[PET-OMat-S (machine-learned potential)] In3GaSb4 in P-43m: Vickers hardness (empirical estimate) = 2.822 GPa, longitudinal speed of sound in a polycrystal = 3.392 km/s, transverse speed of sound in a polycrystal = 1.867 km/s, elastic Debye temperature = 189.6 K
[PBE] Al2 Cu1 in P-3m1, +3% biaxial strain parallel to (11-20): density of states within about 0.2 eV of the Fermi level = 0.255 states/eV per atom, mean Fermi velocity = 10.38 10⁵ m/s, energy relative to the unstrained cell = 14.46 meV/atom, mean in-plane stress, positive in tension = 4.946 GPa
[PBE] C1 W2 in Pbcn: volume = 13 Å³ per atom
[PBEsol] Nb1 O4 Ru1 in Cmmm, (001) biaxial strain, ε∥ = +2%, ε⊥ = 0: net magnetic moment = 0.1 μB per atom
[HSE06@PBE] InB7N8 in Amm2: calculated smallest direct gap = 2.069 eV
[Stillinger-Weber (force field)] wurtzite HgTe: volume = 34 Å³ per atom [experiment: HgTe (F-43m): volume = 33.50 Å³/atom (diffraction)]
[GW (G0W0@PBEsol)] B1 NaCl: calculated band gap = 8.1 eV [experiment: band gap = 8.8 eV (cubic)]
[PBE+D3(BJ)] PbZn2I6 in R3m: volume = 34 Å³ per atom
[PBE] TaCo6Ge6 in P6/mmm: lattice constant a = 5.021 Å, lattice constant c = 7.751 Å, density = 9.522 g/cm³, mean distance to the nearest neighbour = 2.451 Å, shortest distance from Ta to its first shell of neighbours = 2.598 Å, longest distance from Ta to its first shell of neighbours = 3.166 Å
[PBEsol] Pt2CoNiSi4 in Pm, on the lattice of Pt2PdNiSi4: density of states at the Fermi level = 0.319 states/eV per atom
[PBEsol] BaPbZr2O6 in Pmm2, +3% biaxial strain in the (100) plane: volume = 15 Å³ per atom
[optB88-vdW] CuS in P42/mmc, -0.8% uniaxial strain along [100]: volume = 19 Å³ per atom [experiment: unstrained CuS (P63/mmc): volume = 17.01 Å³/atom (diffraction)]
[PBE] Mg1 O2 Sn1, 2D slab, uniaxially strained by +1.5% along a shortest lattice vector (remark: doubtful): ionization potential = 3.7 eV
[PBEsol] ordered Ge0.5Si0.5O2 in C2: volume = 16 Å³ per atom
[PBE] Al3 B2 Mn4 in P4/mmm: largest spin moment on one atom = 1.320 μB
[PBE] ordered Sc0.5In0.5N in P4/mmm: calculated band gap = 0.7 eV
[PBE] Ge3 O8 Zr1 in Cm: density = 4.956 g/cm³, mean distance to the nearest neighbour = 1.852 Å, lattice constant a = 12.21 Å, lattice constant b = 3.792 Å, lattice constant c = 6.579 Å, β of the conventional cell = 105.9 °
[PBE] GeSi6C7 in I-4m2: volume = 11 Å³ per atom
[PBEsol] ZrTiSi4 in Amm2, +2.4% biaxial strain in the (001) plane, other dimensions held: density of states within about 0.2 eV of the Fermi level = 0.263 states/eV per atom, energy relative to the unstrained cell = 19.52 meV/atom, mean in-plane stress, positive in tension = 8.110 GPa
[PBE0@PBE] Li1 Na1 Nb1 S6 Ta1 in R3: calculated band gap = 2.5 eV
[B3LYP] S in P3_221, external pressure of 1.5 GPa: calculated smallest direct gap = 3.315 eV
[PBEsol] Fe2 S3 in R-3c, uniaxially strained by +3% along [0001] (remark: doubtful): density of states within about 0.2 eV of the Fermi level = 0.499 states/eV per atom
[PBE] Rh1 Ru5 in P-3m1: calculated band gap = 0.0 eV
[PW91] Al2 N3 Sc1 in P3m1: calculated smallest direct gap = 3.113 eV